DFT results

WCr3 (#225), (110) surface, thickness t = 6.2 Å by PET-OMat-S (machine-learned potential) => surface energy 3.20 J/m2
orthorhombic strontium hafnate (#62), substitutional Mg on the Hf site, 1 out of 8 by DFT-HSE06 => calculated widest gap near the Fermi level 4.386 eV, calculated gap between filled and empty levels 1.059 eV, net spin moment of the cell 2 μB, largest spin moment on one atom 0.714 μB; vs expt.: SrHfO3 (Pnma): band gap = 6.1 eV (film, spectroscopic ellipsometry)
Au2Cu (#139), (001) surface, thickness t = 17.2 Å by SevenNet-0 (machine-learned potential) => surface energy 0.70 J/m2
LiInSi2O6 pyroxene, (001) surface, thickness t = 5.1 Å by DFT-HSE06 => calculated smallest direct gap 2.957 eV
Hf4ZrRh (#123), (110) surface, thickness t = 6.8 Å by rMS-RPBEl (remark: doubtful: it includes the strain energy of another functional's geometry) => surface energy 1.67 J/m2
Ga2Al3InN6 (#1) by MACE-MPA-0+D3(BJ) (machine-learned potential) => energy of formation -0.97 eV/atom
AgRh3Ni3Pt2 (#8) by DFT-r2SCAN => density 13.24 g/cm³, mean distance to the nearest neighbour 2.599 Å, lattice constant a 11.49 Å, lattice constant b 3.730 Å, lattice constant c 8.119 Å, β of the conventional cell 134.9 °
Ag2HgGeSe3Te (#8), (010) surface, thickness t = 8.4 Å by DFT-PBEsol => electron affinity 4.53 eV
BeSiAs2 (#31) by DFT (LDA) => calculated band gap 0.32 eV
ScGeBiTe4 (#160) by rev-vdW-DF2 => mean electron mass 0.50 m_e
SnPt2Se6 (P-31m), sheet, 1 layer by HSEsol => calculated band gap 2.23 eV
indium phosphide (#136), (001) surface, thickness t = 18.7 Å by DFT-r2SCAN => electron affinity 4.23 eV; vs expt.: InP (F-43m): electron affinity = 4.35 eV
ordered Cu2SiSe0.5S2.5 (#8) by DFT-HSE06 => mean distance from S to its 4 nearest neighbours 2.267 Å, mean distance from Se to its 4 nearest neighbours 2.402 Å
TiAuZn2 (#216) by DFT-PBEsol => volume 15.1 Å³/atom
alpha-magnesium sesquicarbide, substitutional Ni on the Mg site, x_Ni = 12.5% by PBEsol+SOC (remark: doubtful: the moment doesn't fit the electron count, so bands are partly filled on this k-mesh) => net spin moment of the cell 1.763 μB, largest spin moment on one atom 0.998 μB, largest orbital moment on one atom, in size 0.147 μB
Nb4Cr4Sn (#44) by DFT-PBEsol => volume 15.1 Å³/atom
PtAg3 (#221), substitutional Mg on the Ag site, 1 out of 24 by r2SCAN+D3(BJ) => substitution energy -1.46 eV
MnAuO3 (P21/m) by PBEsol+DMFT (remark: not the ground state) => largest lasting moment of a d shell in the paramagnet 3.865 μB, largest instantaneous moment of a d shell 3.950 μB
BaRh2GaAs (I4mm), (100) surface, 4.2 Å film by MVS => density of states within about 0.2 eV of the Fermi level 0.579 states/eV per atom
PtPd6Cu (P4/mmm), Zn substituting for Cu, 1 in 4 by DFT-r2SCAN => density of states within about 0.4 eV of the Fermi level 1.359 states/eV per atom
Fe3Pt4PdNi4 (Pm), neutral Ni-on-Fe antisite (next to 5 Ni and 7 Pt), 24-atom cell, from the pure elements by PET-OMat-S (machine-learned potential) => defect formation energy 0.39 eV
KHgSe, (001)-oriented slab, thickness t ≈ 7 Å (ordered-cell indices) by DFT-r2SCAN => electron affinity 2.14 eV
V2MoTe6 (#12), nanosheet, 2-layer by rVV10 => cleavage energy 0.48 J/m2
Sr3BSbO3 (#194), substitutional Sn on the Sb site, 1 out of 6 by WC (remark: doubtful: it includes the strain energy of another functional's geometry) => substitution energy 2.06 eV